DFT results

Compound; Symmetry; Functional; Result; measured
V2MoO8; Cm; DFT-HSE06; calculated E_g (direct) 2.74 eV; -
MgGeSiO5; C2/c; DFT-HSE06; "calculated E_g (direct) 6.03 eV; ρ 4.01 g/cm^3"; -
ilmenite-type LiNbO3; R-3; DFT-HSE06; calculated E_g (direct) 5.50 eV; LiNbO3 (R3c): smallest direct gap 4.3 eV (single crystal, 298 K, direct transition)
MgHgCl3; Immm; DFT-HSE06; calculated E_g (direct) 2.42 eV; -
BaTiS3; P63mc; DFT-HSE06; calculated E_g (direct) 0.63 eV; BaTiS3 (hexagonal, P63cm): band gap 0.3 eV (approximate value)
BiBr3; R-3; DFT-HSE06; calculated E_g (direct) 3.55 eV; -
RhTeCl; C2/m; DFT-HSE06; calculated E_g (direct) 1.72 eV; band gap 0.7 eV (295 K, transmission EELS excitation onset)
InTaO3; R-3; DFT-HSE06; "calculated E_g (direct) 3.03 eV; ρ 6.07 g/cm^3"; -
Li6CaMg2O6; R-3; DFT-HSE06; calculated E_g (direct) 6.55 eV; -
Li2ThF6; Fm-3m; DFT-HSE06; "calculated E_g (direct) 7.64 eV; ρ 6.24 g/cm^3"; -
NaCd2SbTe; P3m1; DFT-HSE06; calculated E_g (direct) 0.65 eV; -
SbF3; Ama2; rev-vdW-DF2; calculated E_g (direct) 4.82 eV; -
rhombohedral Sb2Se3; -; DFT-HSE06; calculated E_g (direct) 0.32 eV; Sb2Se3 (orthorhombic, Pnma): smallest direct gap 1.17 eV (298 K)
SrTe; P6_3/mmc; DFT-HSE06; calculated E_g (direct) 2.91 eV; SrTe (Fm-3m): smallest direct gap 3.6 eV (optical spectroscopy)
spinel HgIn2S4; -; DFT-HSE06; "calculated E_g (direct) 1.73 eV; ρ 5.69 g/cm^3; decomposition energy ΔE_d (compound minus competing phases) -34 meV per atom"; smallest direct gap 1.75 eV (optical reflection), density 5.79 g/cm³ (spinel)
CaTa2N4; Pnma; DFT-HSE06; "calculated E_g (direct) 1.85 eV; calculated fundamental gap including spin–orbit effects 1.85 eV"; -